Calculated properties

InGaO3 (space group R-3, rhombohedral) (under uniaxial strain of +1.6% in the [0001] direction) was studied in GW (G0W0@PBE), where its computed smallest direct gap equals 3.240 eV. Experimentally, unstrained InGaO3 (β-Ga2O3 type, C2/m) has a band gap of 3.3 eV (approximate).
Within GGA-PBEsol, Pb3Zr2O7 (space group I4/mmm, tetragonal) is found to have a volume of 15 Å³ per atom.
Within BLYP, BaSrZr2O6 (space group Imm2) (remark: doubtful) is found to have a hole mass (harmonic mean over directions) of 2.391 m_e.
Within GGA-PBEsol, Ge2NPO (space group Cc, monoclinic) (under biaxial strain of +3.6% in the (001) plane, other dimensions fixed) is found to have a computed smallest direct gap of 1.970 eV.
Zr2GeSiO8 (space group I-4, tetragonal) was studied in DFT-LDA, where its computed band gap equals 4.0 eV.
Co3Pd (space group C2/m, monoclinic) was studied in MACE-MPA-0 (machine-learned potential), where its lowest optical phonon at the zone centre (negative if imaginary) equals 69.33 cm⁻¹.
In3GaSe3S (space group P3m1, trigonal) was studied in r2SCAN+D4, where its hole mass (harmonic mean over directions) equals 0.250 m_e.
Within optB88-vdW, Ca3LaPb8 (space group P-4m2, tetragonal) is found to have a density of states within about 0.4 eV of the Fermi level of 0.655 states/eV per atom.
VSTe (space group P3m1, trigonal) was studied in rVV10, where its energy of formation equals -0.6 eV per atom.
Within GGA-PBE, MgCdW2O6 (space group R3, rhombohedral) is found to have a density of 8.434 g/cm³, a mean distance to the nearest neighbour of 2.053 Å, a lattice constant a of 5.045 Å, a lattice constant c of 16.09 Å and a mean distance from the W site to its 6 nearest neighbours of 2.063 Å.
Within HSE06@PBE, vacancy-ordered double perovskite Cs2TeCl6 (space group Fm-3m, cubic) is found to have a computed smallest direct gap of 3.637 eV.
SiGe (space group P3m1) was studied in GFN1-xTB (tight binding), where its shear modulus (Hill average) equals 37.23 GPa, its Young's modulus (Hill average) equals 96.18 GPa, its elastic constant C11 equals 132.8 GPa, its elastic constant C12 equals 55.23 GPa and its elastic constant C13 equals 41.33 GPa.
Within GGA-PBE, TiAgCu2 (space group Fm-3m, cubic) is found to have a computed band gap of 0.0 eV.
Mo4AlSe8 (space group F-43m, cubic) (initial space group Imm2) was studied in GGA-PBEsol (remark: doubtful: it includes the strain energy of another functional's geometry), where its energy relative to the F-43m structure equals -0.01 meV/atom.
TiTa2Nb2N5 (space group C2/m, monoclinic) (-0.5% biaxial strain parallel to (001)) was studied in GGA-PBE, where its lattice constant a equals 9.824 Å, its lattice constant b equals 4.331 Å, its lattice constant c equals 6.927 Å, its density equals 10.48 g/cm³, its mean distance to the nearest neighbour equals 2.140 Å and its shortest distance from N to its first shell of neighbours equals 2.103 Å.
cubic KCdF3 (P = 12 GPa) was studied in DFT-LDA, where its volume equals 14 Å³ per atom. Measurements on KCdF3 (Pnma) at ambient pressure find a volume of 16.13 Å³/atom (diffraction).